{"formula": "tetragonal Y4Au3Zn", "sg": "P4/mmm", "xc": "vdW-DF2", "computed band gap [eV]": 0.00}
{"formula": "rhombohedral Ag3TaS3Se", "sg": "R3m", "xc": "LDA", "mean electron mass [electron masses]": 0.46}
{"formula": "monoclinic indium(II) telluride", "sg": "C2/m", "case": "on the lattice of InSe", "experiment": "unstrained InTe (tetragonal TlSe-type, I4/mcm): band gap = 0.4 eV (77 K, scanning tunnelling spectroscopy)", "xc": "rVV10", "computed band gap [eV]": 0.57}
{"formula": "trigonal KYS2", "sg": "P-3m1", "xc": "HSE06", "density [g/cm³]": 3.040, "mean distance to the nearest neighbour [Å]": 2.880, "lattice constant a [Å]": 4.002, "lattice constant c [Å]": 7.567, "mean distance from the Y site to its 6 nearest neighbours [Å]": 2.759}